We ran r²SCAN on half-Heusler TiPtSn (F-43m) and found that its calculated bandgap energy is 0.98 eV. When ordered Hg0.25Zn0.75S (P3m1) (+0.75% biaxial strain parallel to (0001)) is calculated with HSE06@PBE, the calculated bandgap energy is 1.74 eV. We ran PBE0 on CsGeI2Br (Pmmm) (+2% strain along [100], no Poisson relaxation) and found that its calculated bandgap energy is 3.12 eV. When SnSi5 (P3m1) (-1% biaxial strain parallel to (0001)) is calculated with mBJ, the calculated bandgap energy is 0.46 eV. When AlTaO4 (C2/m) is calculated with HSE06@PBE, the calculated bandgap energy is 5.97 eV. We ran PBE0@PBE on 6H-SiC (P63mc) (+2.4% biaxial strain in the (11-20) plane) and found that its calculated bandgap energy is 3.34 eV. As measured, unstrained SiC (6H, P63mc) has a band gap of 3.0 eV (300 K, indirect). We ran PBEsol on RbAu4Al6 (P-6m2) and found that its calculated bandgap energy is 0.00 eV. When NbLiO3 (P4mm) is calculated with HSE06@PBE, the calculated bandgap energy is 3.83 eV. In experiments on NbLiO3 (R3c), the band gap is 3.88 eV (UV absorption edge). We ran r²SCAN on CuKRbBr4 (I-4m2) and found that its calculated bandgap energy is 0.74 eV. We ran AM05 on NaOH (R3m) and found that its calculated bandgap energy is 3.42 eV. When Ti3Hf4N7 (R-3m) (+4.5% strain along [0001], no Poisson relaxation) is calculated with r²SCAN, the calculated bandgap energy is 0.00 eV. We ran r²SCAN on Ni5PtMn2 (P4/mmm) and found that its calculated bandgap energy is 0.00 eV. When InSbCl3I3 (P3) (lattice fixed to that of BiSbCl3I3) is calculated with HSE06@PBE, the calculated bandgap energy is 2.90 eV. When InAlPAs (P3m1) (-2.4% biaxial strain in the (0001) plane) is calculated with HSE06@PBE, the calculated bandgap energy is 1.23 eV. We ran HSE06@PBE on α-LiAlO2 (R-3m) and found that its calculated bandgap energy is 8.32 eV. When SnCdO3 (Cm) (+2% biaxial strain parallel to (100), zero out-of-plane strain) is calculated with HSE06@PBE, the calculated bandgap energy is 1.64 eV. When unstrained SnCdO3 (Pnma) is measured, the band gap is 3.0 eV (powder). When BaSrTi2O6 (P4mm) is calculated with PBEsol, the calculated bandgap energy is 1.79 eV. As measured, Ba0.5Sr0.5TiO3 (alloy, Pm-3m) has an optical gap of 3.05 eV (film, spin-coated at 5500 rpm on Si, annealed at 850 C, Tauc plot from reflectance). When NbRuBa2O6 (Fm-3m) is calculated with PBEsol, the calculated bandgap energy is 0.00 eV. When ordered MoS1.5Se0.5 (Pm) is calculated with PBE+D3(BJ), the calculated bandgap energy is 0.75 eV. When MoS1.5Se0.5 (alloy, P63/mmc) is measured, the optical gap is 1.79 eV (1 layer, photoluminescence). When TiZrO4 (P-4m2) (on the lattice of HfZrO4) is calculated with TPSS, the calculated bandgap energy is 2.21 eV. In the lab, unstrained TiZrO4 (alloy, Pbcn) shows a band gap of 3.65 eV (diffuse reflectance at room temperature). We ran HSE06 on TaCrTe4 (P2/m) (ferromagnetic order) and found that its calculated bandgap energy is 0.00 eV. We ran PBE on WTa3C2N2 (Cm) (+2.4% biaxial strain parallel to (100)) and found that its calculated bandgap energy is 0.00 eV. We ran LDA on Sn3CdO4 (P4mm) and found that its calculated bandgap energy is 0.43 eV. We ran LDA on FeSb (P63/mmc) (NM calculation) and found that its calculated bandgap energy is 0.00 eV.